wurtzite InP in P63mc | DFT-r2SCAN | volume 25.7 Å³ per atom; vs observed: InP (F-43m): volume = 25.27 Å³/atom (diffraction)
ordered W0.25Mo0.75N in P3m1, -1.6% biaxial strain in the (0001) plane | PET-OMat-S (machine-learned potential) | volume 9.9 Å³ per atom